Calculated properties

When unstrained GaN (P63mc) is measured, the volume is 11.52 Å³/atom (diffraction). According to TM, rock-salt GaN in Fm-3m (+1.5% biaxial strain in the (110) plane) has a volume of 9.7 Å³/atom.